Calculations on MgCdSn2As4 in I-4 with HSE06 with spin-orbit coupling where it matters, averaged at 300 K, over all directions yield a mean hole mass in HSE06 of 0.45 mₑ.
With r2SCAN, we obtain for potassium manganese selenide (K₂MnSe₂) in No. 72 a largest atomic moment of 4.18 μB, a magnetisation of 0.00 T and a lead of parallel spins over the best other order of -159 meV per magnetic atom.
With DD-r²SCANH with spin-orbit coupling, we obtain for TlSbO2 in C2/c an excess of the least direct gap over the band gap by DD-r2SCANH of 0.98 eV.
With r²SCAN+rVV10, we obtain for strontium lanthanum tungsten oxide (SrLa₂WO₇) in No. 14 a volume of 14.6 Å³ per atom.
Calculations on alpha-P₄S₃ in No. 62 with an optimally tuned hybrid yield a calculated band gap of 4.07 eV.
With r2SCAN, we obtain for the (100) surface of Sc4CN in P2/m a work function of 3.76 eV.
With PBEsol, we obtain for copper germanide (Cu₈Ge₃) in No. 12 a net moment of 0.00 μB per atom.
With HSE06, we obtain for Gd₂O₅C in No. 63 a calculated least direct gap of 5.84 eV.
Calculations on Lu2NiAg in Fm-3m with r2SCAN yield a density of 10.73 g/cm³, an energy above competing phases of 68 meV/atom, a cohesive energy of 4.34 eV/atom and a states at Fermi level of 0.65 per eV per atom.
Calculations on calcium tin telluride (Ca₃SnTe₄) in No. 166 with the study of doping limits (r²SCAN, against HSE06's band edges) yield a p-type doping limit above the valence-band top of -0.35 eV and a n-type doping limit below the conduction-band bottom of 1.08 eV.
Calculations on the (001) surface of Ba24NiSn7O40 in I-4 with r2SCAN yield a surface energy of 0.67 J/m².
With r2SCAN, we obtain for a (011)-oriented surface of hafnium zirconium oxide (HfZrO) in No. 14 (remark: on (011), next to Hf and Zr) a barrier to splitting adsorbed N2 in r2SCAN of 0.20 eV and an energy of N2's fragments side by side in r2SCAN of -4.86 eV.
With r2SCAN, we obtain for the Pt-Cu compound Pt₃Cu₂ in No. 166 a density of 16.94 g/cm³, an energy above competing phases of 19 meV/atom, a cohesive energy of 5.11 eV/atom and a states at Fermi level of 0.79 per eV per atom.
Calculations on a (123)-oriented surface of Ca-Pd-Ga compound Ca₃Pd₂Ga₉ in No. 71 with r²SCAN+rVV10 yield a surface energy of 1.18 J/m².
With r²SCAN+U, we obtain for ScCrB₂O₆ in No. 148 (remark: the magnetic order is undecided) a net moment of 0.30 μB per atom.
With r²SCAN+rVV10, we obtain for thulium telluride (TmTe₅) in No. 63 an energy of formation of -0.60 eV per atom.
With r2SCAN, we obtain for iron niobium sulfide (FeNb₃S₆) in No. 182 a volume of 17.9 Å³ per atom. Measurements on FeNb3S6 (P6322) find a volume of 17.53 Å³/atom (diffraction).
Calculations on a (121)-oriented surface of Ni-Al compound Ni₄Al in No. 87 with r2SCAN yield an adsorption energy of H by r2SCAN of -0.75 eV, an adsorption energy of S by r2SCAN of -2.12 eV and an adsorption energy of H less that of S by r2SCAN of 1.37 eV.
With r²SCAN+U, we obtain for potassium vanadium oxide (K₃V₃O₈) in No. 164 a largest atomic moment of 1.48 μB, a magnetisation of 0.00 T and a lead of parallel spins over the best other order of -4 meV per magnetic atom.
Calculations on NiAuBi3 in P21/m with PBEsol yield a density of 12.19 g/cm³, an energy above competing phases of 20 meV/atom and a states at Fermi level of 0.46 per eV per atom.
With r2SCAN, we obtain for the Pd-Cu-Ga compound Pd₂CuGa₆ in No. 164 a net moment of 0.00 μB per atom.
Calculations on calcium iron iridium oxide (Ca₂FeIrO₆) in No. 14 with r2SCAN yield a shear modulus of 78 GPa and a Young's modulus of 203 GPa.
With r²SCAN+rVV10, we obtain for YAl₇Si₁₆O₄₈ in No. 1 a net moment of 0.00 μB per atom.
Calculations on In₃AsSe₆ in No. 2 with the study of doping limits (r²SCAN+rVV10, against HSE06's band edges) yield a n-type doping limit below the conduction-band bottom of 0.26 eV.